First-principles data

## monoclinic Cu2ZnGeS3Te (#8), Ag dopant on a Cu site, 1 in 8
DD-RSH-CAM results
computed largest energy gap near the Fermi level: 1.322 eV
computed HOMO-LUMO gap: 1.322 eV

## rhombohedral CoCu6 (#166), (10-11) face, 10.8 Å film
GGA-PBEsol results
mean density of states in a window of roughly ±0.2 eV centred on E_F: 0.515 states/eV per atom
spin polarization near the Fermi level: -38.89 %
largest on-site spin moment: 1.658 μ_B

## 1T-PtS2 (P-3m1), Pd substituting for Pt, 11.1% Pd
HSE06+D3(BJ) results
remark: doubtful: it relaxed to a cell whose proportions differ from the given one's by over 8%
computed largest energy gap near the Fermi level: 0.390 eV
computed HOMO-LUMO gap: 0.390 eV
measured: undoped PtS2 (P-3m1): band gap = 0.95 eV

## YLuO3 (R-3), Sr substituting for Y, 1 in 6
r2SCAN+D3(BJ) results
computed largest energy gap near the Fermi level: 4.651 eV
computed HOMO-LUMO gap: 0.000 eV

## monoclinic Fe2Nb2O7 (#12), (010) face, 8.1 Å film
GGA-PBEsol results
valence band maximum below the vacuum level: 5.16 eV

## ScZr2Co (Pnma)
HSE results
mean density of states in a window of roughly ±0.4 eV centred on E_F: 0.780 states/eV per atom

## monoclinic BaMoO4 (#11), (001) face, 22.4 Å film
HSE results
computed VBM–CBM gap: 5.67 eV
measured: BaMoO4 (I41/a): optical gap = 4.43 eV (at an unstated temperature, by optical absorption, on a single crystal)

## orthorhombic Cu2CdGeS4, Bi dopant on a Ge site, 1 in 4
r2SCAN+SOC results
substitutional energy: 1.81 eV

## β-LaS2, Sb dopant on a S site (site 2 of 3), 1 in 32
r²SCAN results
lattice parameter a: 8.213 Å
cell parameter along the b axis: 16.59 Å
lattice parameter c: 4.138 Å
d_avg (doped site to nearest atom): 2.448 Å
change in average atomic volume: 0.675 %

## orthorhombic HfNb2Ge (#63)
r2SCAN+SOC results
remark: doubtful: it includes the strain energy of another functional's geometry
formation energy from the elements: -0.49 eV per atom

## YbAl2 (Fd-3m), neutral Al vacancy, 24-atom cell, Yb-rich
r²SCAN results
defect formation enthalpy ΔH_f: 1.08 eV

## orthorhombic Hf3Mo2Pd (#65)
HSE results
remark: doubtful: it includes the strain energy of another functional's geometry
formation energy from the elements: -0.27 eV per atom

## monoclinic ZrTi2NiSi4 (#6), vanadium dopant on a Zr site, 1 in 4
r²SCAN results
substitutional energy: 1.22 eV

## Heusler FeCo2Ga, Ag dopant on a Ga site, 1 in 8
SevenNet-0 (machine-learned potential) results
substitutional energy: 2.26 eV

## Rb2AuCuTe2, (100)-oriented film, about 8 Å thick (on the ordered crystal's own axes), with Cs for the outermost Rb
r²SCAN results
remark: doubtful
fraction of incident light absorbed by the unsupported film at 589 nm: 4.116 %

## rhombohedral TaS2 (#166), Ru dopant on a Ta site, 1 in 8
HSEsol results
mean density of states in a window of roughly ±0.4 eV centred on E_F: 0.309 states/eV per atom

## tetragonal perovskite SrHfO3, Zr dopant on a Sr site, 1 in 8
r²SCAN results
lattice parameter a: 5.722 Å
lattice parameter c: 8.262 Å
doped-site bond distance d_avg, averaged over the 8 nearest neighbours: 2.704 Å
change in average atomic volume: -1.109 %

## tetragonal LiLa2AuO2Se2 (#115), Cd dopant on a Li site, 1 in 4
HSE results
remark: doubtful: it includes the strain energy of another functional's geometry
substitutional energy: 3.04 eV

## triclinic Hf3Nb4C2N5 (#1), P dopant on a N site (site 3 of 5), 1 in 10
r²SCAN results
remark: doubtful: the cells may differ in a second way, such as a distortion that only some of them made, so their differences needn't come from the stated change
mean density of states in a window of roughly ±0.4 eV centred on E_F: 0.280 states/eV per atom

## monoclinic HfRuCo2B (#10), C dopant on a B site, 1 in 6
PBEsol+DMFT results
largest screened d-shell local moment in the paramagnetic phase: 0.287 μ_B
maximum equal-time d-shell moment: 1.471 μ_B

## orthorhombic HgZnS2 (#33), (010) face, 11.9 Å film
SevenNet-0+D3(BJ) (machine-learned potential) results
γ_surf: 0.46 J/m2

## thortveitite-type Sc2Ge2O7 (C2/m), Pb substituting for Sc, 25% Pb
r2SCAN+rVV10 results
net spin magnetisation per cell: 0.968 μ_B
largest on-site spin moment: 0.200 μ_B

## rhombohedral Y2NO (#166), As dopant on a N site, 1 in 7
r2SCAN+D3(BJ)-ATM results
mean density of states in a window of roughly ±0.4 eV centred on E_F: 0.255 states/eV per atom

## monoclinic Rb2CaBr4 (#12)
GGA-PBEsol results
volume per atom: 34.3 Å³ per atom